Simulation summary

Ta8In [#139], same cell size and shape as Ta8Al
functional: HSE06
D(E) averaged from about 0.2 eV below to about 0.2 eV above EF: 0.762 states/eV per atom

SeO2 [C2/c]
functional: optPBE-vdW
lowest zone-center optical phonon frequency (negative if imaginary): 100.1 cm⁻¹

InGaBAlP4 [#6], uniaxially strained by -3.6% along [001]
functional: r2SCAN
remark: without LO-TO splitting
ω_max(Γ): 658 cm⁻¹

TlPO4 [#82]
functional: SevenNet-0 (machine-learned potential)
remark: doubtful: it relaxed to a cell whose proportions differ from the given one's by over 8%
heat of formation: -1.6 eV atom⁻¹

BiSbNb2O8 [#2]
functional: r2SCAN+D3(BJ)-ATM
mean high-frequency relative permittivity: 5.433
long-wavelength index of refraction (isotropic average): 2.331

NaSrAs [F-43m], on the lattice of NaSrP
functional: PBEsol
remark: doubtful
lowest zone-center optical phonon frequency (negative if imaginary): 165.1 cm⁻¹

Ca2LaRuO6 [P-1]
functional: r2SCAN
remark: not the ground state
magnetic moment per atom: 0.3 μ_B/atom

CaLaPt4 [F-43m]
functional: MACE-MPA-0 (machine-learned potential)
lowest zone-center optical phonon frequency (negative if imaginary): 65.75 cm⁻¹

CdZnIn4O8 [#160], ε_biax = +0.8% in the (0001) plane
functional: HSE06
average volume per atom: 13 Å3/atom

GeO2 [I41/amd]
functional: rigid-ion Morse (force field)
remark: without LO-TO splitting
ω_max(Γ): 851 cm⁻¹
observed: GeO2 (rutile-type, P42/mnm): highest zone-centre phonon = 873 cm⁻¹ (300 K, micro-Raman spectroscopy)

KCN [Cc]
functional: HSE06+BSE
binding energy of the first direct exciton: 3.136 eV
energy of the lowest optically active exciton: 4.110 eV
BSE refractive index at 589 nm: 1.548
observed: KCN (Fm-3m): refractive index = 1.41 (single crystal, at 589 nm, 298 K)

CuIn [#194], uniaxially strained by -3% along [1-100]
functional: r2SCAN
remark: doubtful: the k-mesh, or the interpolation on it, may be too coarse; without LO-TO splitting
ω_max(Γ): 235 cm⁻¹

Ti2TaWN4 [#139]
functional: PBEsol
remark: without LO-TO splitting
ω_max(Γ): 653 cm⁻¹

Ba3InO [#221]
functional: r2SCAN
average volume per atom: 33 Å3/atom

CrB-type VB
functional: LDA
average volume per atom: 9 Å3/atom
observed: volume = 9.43 Å³/atom (diffraction)

Li2HfZn2In [#139]
functional: r2SCAN+SOC
average volume per atom: 17 Å3/atom